Simulation summary

Crystal & Symmetry & Case & experiment & Functional & Remark & Calculated energy gap [eV] \\
\hline
rhombohedral YOF & R-3m & input structure in space group R-3m & band gap = 7.2 eV (powder) & HSE06@PBE & - & 6.79 \\
Li7AgO4 & Cm & same cell size and shape as NaLi7O4 & - & HSEsol & - & 3.67 \\
Ti2HfBaO7 & Imma & - & - & DFT-LDA & - & 2.50 \\
GeTiO3 & Pm-3m & - & - & GGA-PBE & - & 2.09 \\
2H-AlN & - & biaxially strained by +1.5% in the (0001) plane & unstrained AlN (P63mc): band gap = 5.9 eV & LAK & - & 5.03 \\
benitoite-type TiBaSi3O9 & - & biaxially strained by +1% in the (10-10) plane & - & r²SCAN & - & 3.65 \\
SnMgSeTe & P-6m2 & - & - & r²SCAN & - & 0.00 \\
InCuF4 & C2/m & (001) in-plane biaxial strain of -2.4%, no out-of-plane cell relaxation & - & PBE0 & doubtful: the step to a band edge, which was taken from another method's bands, may not hold here & 1.22 \\
ordered Cd0.25Zn0.75O & Amm2 & biaxially strained by -0.5% in the (001) plane & Cd0.25Zn0.75O (alloy, P63mc): band gap = 2.46 eV (film, near-band-edge luminescence) & vdW-DF2 & - & 0.37 \\
CrSe2 & P-3m1 & +3% uniaxial strain along [11-20] & CrSe2 (1H (trigonal prismatic) monolayer, P63/mmc): band gap = 0.75 eV (monolayer, film, nanostructure, scanning tunneling spectroscopy) & DFT-LDA & - & 0.00 \\
B1 PbSe & - & - & band gap = 0.27 eV (halite) & GGA-PBEsol & - & 0.17 \\
GeWO5 & I4mm & at 20 GPa & - & GGA-PBEsol & - & 1.88 \\